rhombohedral Li$_2$O$_6$SnTe (R3, #146) / PBE / atomic volume 10.8 Å³/atom [measured: Li2O6SnTe (Pnn2): volume = 10.89 Å³/atom (diffraction)]
tetragonal ordered In$_{0.5}$Ga$_{0.5}$N (P4/mmm, #123), under 10 GPa pressure / PBEsol / ΔV/V$_0$ -4.554 %
orthorhombic ordered Al$_{0.5}$Ga$_{0.5}$P (Pmm2, #25) / PBE / enthalpy of formation -0.52 eV/atom
cubic Br$_6$PRb$_3$ (Fm-3m, #225) / B3LYP / calculated direct band gap 3.740 eV
trigonal CrN$_6$Ta$_3$Zr$_2$ (P3m1, #156) / PBE (remark: doubtful: it includes the strain energy of another functional's geometry) / enthalpy of formation -0.93 eV/atom
orthorhombic ordered Sn$_{0.5}$Si$_{0.5}$O$_2$ (C222$_1$, #20) / PW91 / effective mass of electrons 0.67 mₑ
hexagonal BNi$_6$Si$_2$ (P-62m, #189) / r2SCAN / N(E$_F$) 0.430 states/eV per atom
orthorhombic YTaO$_4$ (yttrium tantalate) (Cmmm, #65) / PBEsol / direction-averaged hole mass m$_h$ (harmonic mean) 2.303 mₑ / isotropic shear modulus μ (Hill approximation) 80.07 GPa / VRH-averaged elastic modulus E 210.1 GPa / polycrystalline Poisson's ratio ν (Hill average) 0.312 / longitudinal wave velocity of the polycrystalline aggregate 6.454 km/s [measured: YTaO4 (P2/c): Young's modulus = 182 GPa (film, nanoindentation)]
Ni (Fm-3m) / PBEsol / net magnetization 0.67 μB per atom [measured: saturation moment per atom = 0.606 μB (extrapolated to 0 K)]
trigonal AgPtSn$_2$ (P-3m1, #164) / PET-OMat-S (machine-learned potential) / atomic volume 22.7 Å³/atom
Cd2ZnTe3 (Imm2), +1.5% uniaxial strain along [001] / PBE0 / calculated energy band gap 2.32 eV
trigonal AsIZn$_2$ (P3m1, #156) / PET-OMat-S (machine-learned potential) / elastic modulus C$_{11}$ 70.60 GPa / elastic modulus C$_{12}$ 38.45 GPa / elastic modulus C$_{13}$ 23.78 GPa / elastic modulus C$_{33}$ 90.08 GPa / elastic modulus C$_{44}$ 2.23 GPa
orthorhombic AgMo (Cmmm, #65), ε_[001] = -1%, uniaxial / PBE (remark: without LO-TO splitting) / ω$_{max}$(Γ) 201 cm-1
α-germanium / r2SCAN / K$_0$ 71 GPa [measured: bulk modulus = 76.8 GPa]
orthorhombic Pb$_2$S$_2$SnTe (Immm, #71), biaxial ε$_∥$ = -4.5%, (001) plane / PBEsol / total energy per atom referenced to zero strain 36.09 meV/atom / average in-plane stress (tensile positive) -4.173 GPa
orthorhombic zinc silicon nitride / PBE (remark: doubtful) / enthalpy of formation -0.72 eV/atom
hexagonal InTe (indium monotelluride) (P6$_3$/mmc, #194) / r2SCAN+rVV10 / effective mass of electrons 0.27 mₑ [measured: InTe (tetragonal, I4/mcm): electron mass = 0.09 m_e]
hexagonal CrHfN$_2$ (P-6, #174), constrained to the HfMoN$_2$ lattice / MS2 (remark: doubtful) / calculated direct band gap 0.332 eV
InGaAlP3 (P3m1) / GFN1-xTB (tight binding) / isotropic shear modulus μ (Hill approximation) 33.24 GPa / VRH-averaged elastic modulus E 86.28 GPa / elastic modulus C$_{11}$ 119.6 GPa / elastic modulus C$_{12}$ 48.36 GPa / elastic modulus C$_{13}$ 42.34 GPa / elastic modulus C$_{33}$ 135.9 GPa
rhombohedral MgSnN$_2$ (magnesium tin nitride) (R3m, #160) / PBE / isotropic shear modulus μ (Hill approximation) 54.30 GPa / VRH-averaged elastic modulus E 140.6 GPa / elastic modulus C$_{11}$ 212.7 GPa / elastic modulus C$_{12}$ 82.15 GPa / elastic modulus C$_{13}$ 53.40 GPa / elastic modulus C$_{33}$ 221.3 GPa
CdCoSe2 (Cm) / PBEsol / atomic volume 23.2 Å³/atom
cubic Ba$_2$CaMoO$_6$ (Fm-3m, #225), biaxial ε$_∥$ = -3%, (001) plane / PBE / lowest zone-center optical phonon frequency (negative if imaginary) -133.2 cm-1 / average ε$_∞$ 4.831 / mean long-wavelength refractive index 2.198 / birefringence (n$_e$ − n$_o$) -0.012
rhombohedral C (carbon) (R-3m, #166) / GFN1-xTB (tight binding) (remark: without LO-TO splitting) / ω$_{max}$(Γ) 1516 cm-1 [measured: C (diamond, Fd-3m): highest zone-centre phonon = 1332 cm⁻¹ (single crystal, T2g, Raman)]
rhombohedral Se$_8$Sn$_3$Ti (R-3m, #166) / r2SCAN / atomic volume 26.3 Å³/atom
GeS$_4$Sb$_2$, two-dimensional crystal, in-plane ε$_{xx}$ = ε$_{yy}$ = +0.5% / optB88-vdW (remark: doubtful: the gap is so narrow that the bands may be crossed or inverted) / calculated energy band gap 0.11 eV
monoclinic InN$_5$Sc$_3$Y (Cm, #8) / PET-OMAD-S+D3(BJ) (machine-learned potential) / K$_0$ 192 GPa
TiMoN2 (P-3m1) / PET-OMAD-S (machine-learned potential) / K$_0$ 305 GPa
Ge4S2SeTe (Pm) / HSE06@PBE / calculated direct band gap 1.240 eV
tetragonal AsINaP (P4mm, #99) / PBEsol / lowest zone-center optical phonon frequency (negative if imaginary) 52.46 cm-1
hexagonal ordered W$_{0.75}$Mo$_{0.25}$Se$_2$ (P-6m2, #187), biaxial ε$_∥$ = -1%, (0001) plane / PBE+D3(BJ) / out-of-plane strain ε$_⊥$ for the (0001) orientation 0.407 %
orthorhombic Mg$_3$S$_3$SeZn (Pmm2, #25), biaxial ε$_∥$ = -1%, (001) plane / GLLB-SC / effective mass of electrons 0.27 mₑ
monoclinic ordered W$_{0.5}$Mo$_{0.5}$O$_3$ (P2$_1$, #4), +2.25% [100] uniaxial strain, lateral dimensions fixed / HSE06@PBE / calculated direct band gap 3.021 eV